First-principles data

According to PET-MAD-S 1.6 (machine-learned potential), B2NP (P-4m2) has a ΔHf of -0.34 eV per atom.

According to GGA-PBEsol, TaRuGe (P4/nmm) has a D_calc of 12.57 g/cm^3, a mean distance to the closest neighbouring atom of 2.596 Å, a length of lattice vector a of 3.853 Å, a unit-cell edge length c of 6.311 Å and a mean bond length between the Ta site and its 9 nearest neighbours of 2.733 Å.

At the GGA-PBE level, L12 LuPt3 shows a DOS within ~0.2 eV of EF of 0.716 states/eV per atom.

According to GGA-PBEsol, PtCuAl (Imm2) has a transverse acoustic velocity vT in polycrystalline form of 2.359 km s⁻¹ and a Debye temperature (elastic) of 332.4 K.

At the GGA-PBEsol level, SrAl2Ge2 (P-3m1) (on the lattice of SrAl2Si2) shows a mean distance to the closest neighbouring atom of 2.649 Å and a mean bond length between the Ge site and its 4 nearest neighbours of 2.553 Å.

At the r²SCAN level, NbTa2CN2 (P-6m2) shows a C33 of 836.9 GPa, a C44 of 186.8 GPa, a Poisson's ratio (Voigt–Reuss–Hill average) of 0.230, an isotropic aggregate VP of 7.045 km s⁻¹, a transverse acoustic velocity vT in polycrystalline form of 4.175 km s⁻¹ and a Debye temperature (elastic) of 618.8 K.

According to PET-OMAD-S (machine-learned potential), orthorhombic FeTe2 has a bulk modulus B of 103 GPa.

At the GGA-PBEsol level, InB2P2As (P3m1) shows a DOS within ~0.2 eV of EF of 0.213 states/eV per atom, a GH of 41.71 GPa, a Young's modulus (Voigt–Reuss–Hill average) of 109.2 GPa, a C11 of 145.2 GPa, a C12 of 28.19 GPa and a C13 of 85.18 GPa.

According to GW (G0W0@PBE), zinc-blende BP (F-43m) has a calculated E_gap of 1.97 eV. In the lab, BP (F-43m) shows a band gap of 2.0 eV (300 K).

According to GGA-PBEsol, A15 Ta3Sb has a calculated E_gap of 0.00 eV. Experimentally, it has a band gap of 0 eV (a metal, no gap).

According to PET-OMAD-S (machine-learned potential), TiNbC2 (P4/mmm) has a mean atomic volume of 10.5 A^3/atom.

At the r²SCAN level, LaPt5 (P6/mmm) shows a ΔHf of -0.83 eV per atom.

According to r²SCAN, face-centered cubic Ag has a ⟨vF⟩ of 14.66 10⁵ m/s.

According to GGA-PBEsol, Ca3NSb (Pm-3m) (-3% biaxial strain in the (111) plane) has a ΔE vs. the undeformed cell of 20.17 meV atom⁻¹ and an avg. in-plane stress (+ = tension) of -4.989 GPa.

According to AM05, body-centered cubic Na has a DOS within ~0.2 eV of EF of 0.474 states/eV per atom, a ⟨vF⟩ of 10.38 10⁵ m/s, a GH of 2.75 GPa, a Young's modulus (Voigt–Reuss–Hill average) of 7.35 GPa, a C11 of 8.41 GPa and a C12 of 7.00 GPa. Measurements on it find a shear modulus of 2.53 GPa, a Young's modulus of 6.79 GPa (bcc), a C11 of 7.3 GPa (300 K) and a C12 of 6.33 GPa (single crystal, 298 K).

At the PET-OMat-S+D3(BJ) (machine-learned potential) level, Al2GaN3 (P-3m1) shows a mean atomic volume of 8.6 A^3/atom.

At the GGA-PBEsol level, Al4NAs3 (I-42m) shows a lowest ω_opt(Γ) (< 0 if imaginary) of 108.6 cm-1, an average lattice thermal conductivity at 300 K of 27.72 W/m-K, a phonon thermal conductivity κph in the plane normal to c at 300 K of 29.49 W/m-K, a lattice thermal conductivity κL along c at 300 K of 24.19 W/m-K and a κl,avg (300 K, no isotope scattering) of 27.72 W/m-K.

At the MS2 level, TiNbH4 (P4/mmm) shows a DOS within ~0.4 eV of EF of 0.405 states/eV per atom and an enthalpy of mixing ΔH_mix from the Fm-3m end members TiH2 and NbH2 of 0.724 meV atom⁻¹.

At the r²SCAN level, WTaC (R3m) shows an electron-phonon resistivity at 300 K of 21.0 micro-ohm cm.

According to optB88-vdW, TiN (Fm-3m) (on the lattice of TiC) has a calculated E_gap of 0.00 eV. In the lab, unstrained TiN (rock-salt (B1), Fm-3m) shows a band gap of 0 eV (a metal, no gap).

At the MACE-MPA-0+D3(BJ) (machine-learned potential) level, rock-salt MgS shows a GH of 60.70 GPa, a Young's modulus (Voigt–Reuss–Hill average) of 147.8 GPa, a C11 of 167.9 GPa, a C12 of 46.95 GPa, a C44 of 60.85 GPa and a Poisson's ratio (Voigt–Reuss–Hill average) of 0.218.

At the GGA-PBEsol level, Pb3NBi (Pm-3m) (remark: doubtful) shows a DOS within ~0.2 eV of EF of 0.476 states/eV per atom.

According to GGA-PBEsol, alpha-MgH2 has a length of lattice vector a of 4.469 Å, a unit-cell edge length c of 3.005 Å, a D_calc of 1.456 g/cm^3 and a mean distance to the closest neighbouring atom of 1.925 Å. Experiment gives MgH2 (P42/mnm) a = 4.517, c = 3.021 Å (diffraction) and a density of 1.45 g/cm³ (tetragonal, 298 K).

At the GGA-PBEsol level, TiRhIrAl (P4mm) (on the lattice of TiRhCoAl) shows a mean distance to the closest neighbouring atom of 2.552 Å and a mean bond length between the Ir site and its 8 nearest neighbours of 2.575 Å.

According to GGA-PBEsol, rock-salt NbC (+1.2% uniaxial strain along [110]) has a mean atomic volume of 11.1 A^3/atom. Experimentally, unstrained NbC (Fm-3m) has a volume of 11.16 Å³/atom (diffraction).

According to r²SCAN, cubic Li2S has a calculated E_gap of 3.88 eV.

According to r²SCAN, NiAs-type SnCu (P63/mmc) (+2.4% biaxial strain in the (0001) plane) has a mean atomic volume of 19.3 A^3/atom. Experiment gives unstrained SnCu (P63/mmc) a volume of 19.33 Å³/atom (diffraction).

At the GGA-PBEsol level, α-NiS (P6_3/mmc) shows an electron-phonon resistivity at 300 K of 40.8 micro-ohm cm.

At the r²SCAN level, Ti2Ag (I4/mmm) shows a basal-plane ρλ of 18.10 10⁻¹⁶ Ω m² and an out-of-plane (c-axis) ρλ product of 10.85 10⁻¹⁶ Ω m².

According to PET-OMat-S (machine-learned potential), BeCuS2 (P-4m2) has a GH of 30.13 GPa, a Young's modulus (Voigt–Reuss–Hill average) of 80.77 GPa, a C11 of 124.9 GPa, a C12 of 46.85 GPa, a C13 of 71.17 GPa and a C33 of 138.6 GPa.

According to r²SCAN, TaW2MoC4 (Pmm2) has a Debye temperature (elastic) of 629.9 K.

At the DFT-LDA level, PtCuAl3 (P3m1) (on the lattice of NiCuAl3) shows a DOS within ~0.2 eV of EF of 0.194 states/eV per atom.